We ran DFT (PBE) on rock-salt HLi and found that its cell volume per atom is 8.0 Å³ per atom. Measurements on it find a volume of 8.16 Å³/atom (diffraction).
We ran PBE0 on Fe3Si in Fm-3m, no. 225 and found that its characteristic Debye temperature Θ is 508 K. In experiments on it, the Debye temperature is 437 K (calorimetric).
We ran r2SCAN0 on α-P2Zn3 and found that its E_f is -0.34 eV atom⁻¹. As measured, it has a formation enthalpy of -0.343 eV/atom (tetragonal, 298 K, from red phosphorus).
We ran BLYP on spinel N4Sn3 and found that its unit cell dimension a is 9.266 Å. Experimentally, it has a = 9.037 Å (powder, neutron diffraction).
We ran rev-vdW-DF2 on σ-AlTa2 and found that its E_f is -0.24 eV atom⁻¹. In experiments on AlTa2 (P42/mnm), the formation enthalpy is -34.2 kJ/mol (298 K, Knudsen effusion mass spectrometry).
When CuAl2-type FeGe2 is calculated with PBE0 (remark: in its own antiferromagnetic order), the net magnetic moment μ is 0.00 μ_B/atom.
When Sb2O3 in Fd-3m is calculated with BEEF-vdW, the cell volume per atom is 20.4 Å³ per atom. Measurements on it find a volume of 17.10 Å³/atom (diffraction).
When alpha-MnS in Fm-3m, no. 225 is calculated with DFT (PBE), the unit cell dimension a is 5.133 Å. Experiment gives MnS (Fm-3m) a = 5.226 Å (α, NaCl type).
We ran MS2 on orthorhombic Ru2Si3 and found that its cell volume per atom is 13.6 Å³ per atom. When Ru2Si3 (Pbcn) is measured, the volume is 13.45 Å³/atom (diffraction).
When Mn2Al3Si3O11(OH)3 in P21/m is calculated with revPBE, the computed minimum direct band gap is 2.83 eV.
We ran BLYP on BiTe2Tl in R-3m, no. 166 and found that its E_f is -0.33 eV atom⁻¹.
We ran DFT (PBE) on CrB-type ScSi and found that its cell volume per atom is 18.1 Å³ per atom.
We ran DFT-LDA on B1 IRb (remark: of the electrons alone, at long wavelengths) and found that its refractive index is 1.74 and its birefringence is 0.000. Experiment gives IRb (Fm-3m) a refractive index of 1.647 (single crystal, at 589 nm, 298 K).
When ScAlO3 perovskite in Pnma is calculated with optB86b-vdW, the E_f is -3.50 eV atom⁻¹.
We ran optB88-vdW on AlC3Ta4 MAX phase (remark: without LO-TO splitting) and found that its highest Γ-point phonon frequency is 668 1/cm. Measurements on it find a highest zone-centre phonon of 685 cm⁻¹ (α, highest Raman-active mode, E1g, Raman spectroscopy).
We ran LC-ωPBE on CsI3Sn in Pnma, no. 62 (using the r2SCAN-rVV10 relaxed structure) (remark: it relaxed far from the starting structure) and found that its computed minimum direct band gap is 4.70 eV.